PBE0-1/3+SOC run on barium radium lead fluoride BaRaPb2F8 [P4/mmm, no. 123] finished: G_VRH = 24.21 GPa, Hill Young's modulus EH = 64.56 GPa, frequency of the highest optical mode at Γ in the computed cell = 328.8 cm⁻¹, enthalpy of mixing ΔH_mix from the Pm-3m end members BaRa3F8 and BaPb3F8 = 9.275 meV atom⁻¹, Poisson's ratio (Voigt–Reuss–Hill average) = 0.334, longitudinal wave speed cL in a polycrystal = 3.779 km s⁻¹
r²SCAN run on CaAuZn2Sn [I4mm] finished: volume per atom = 21 A^3/atom
DD-r²SCANH run on K2NaAsBr2Cl4 [I4/mmm, no. 139] finished: calculated bandgap = 4.9 eV
r²SCAN run on Ca4O3F2 [C2/m, no. 12] finished: cell length a = 11.38 Å, unit-cell edge length b = 3.371 Å, c-axis lattice parameter = 8.600 Å, D_calc = 2.977 g/cm3, mean nearest-neighbour distance = 2.315 Å, ∠(a, c) of the conventional cell = 123.7 deg
PET-OMat-S (machine-learned potential) run on RhCu2Al3 [P4/mmm] finished: G_VRH = 35.76 GPa, Hill Young's modulus EH = 98.74 GPa, elastic tensor component C11 = 146.7 GPa, elastic tensor component C12 = 140.4 GPa, elastic tensor component C13 = 117.7 GPa, elastic tensor component C33 = 197.4 GPa
HSE06+D3(BJ) run on Hf4ZrS9Te [P3m1, no. 156], -1.5% uniaxial deformation along [11-20] finished: density of electronic states g(E) within roughly 0.4 eV on either side of the Fermi level = 0.141 states/eV per atom, E_strained − E_unstrained = 2.042 meV atom⁻¹, uniaxial tensile stress (negative in compression) = -1.950 GPa
r²SCAN+D3(BJ)-ATM run on Y2In2SeS5 [Cm, no. 8] finished: formation energy from the elements = -1.6 eV per atom
rVV10 run on Sn2TaSe4Te2 [C2/m, no. 12] finished: formation energy from the elements = -0.3 eV per atom
HSE run on InAsO4 [Cmcm, no. 63] finished: polycrystalline transverse sound velocity = 2.931 km s⁻¹, θD from elastic constants = 410.3 K
HLE17 run on barium tungsten oxide Ba2WO5 [Pnma, no. 62] finished: calculated bandgap = 2.9 eV [lab value: band gap 3.9 eV (powder, UV-vis diffuse reflectance)]
WC run on BaCaAuAs [F-43m] finished: lowest Γ-point phonon frequency excluding acoustic modes (imaginary reported as negative) = 63.98 cm⁻¹
r²SCAN run on Y4PSb3 [Cmmm, no. 65], fixed Sc4PSb3 cell finished: density of electronic states g(E) within roughly 0.2 eV on either side of the Fermi level = 0.124 states/eV per atom
SG4 run on tin silicide Sn5Si3 [Cm, no. 8] finished: formation energy from the elements = 0.1 eV per atom
GGA-PBEsol run on Sr6S5Te [C2/m, no. 12], fixed Ba6S5Te cell finished: lowest Γ-point phonon frequency excluding acoustic modes (imaginary reported as negative) = 51.24 cm⁻¹
r²SCAN run on MnHfCl6 [R-3] finished: lowest Γ-point phonon frequency excluding acoustic modes (imaginary reported as negative) = 88.07 cm⁻¹
GGA-PBEsol run on Cu-Pd compound CuPd3 [I4/mmm, no. 139] finished: calculated bandgap = 0.0 eV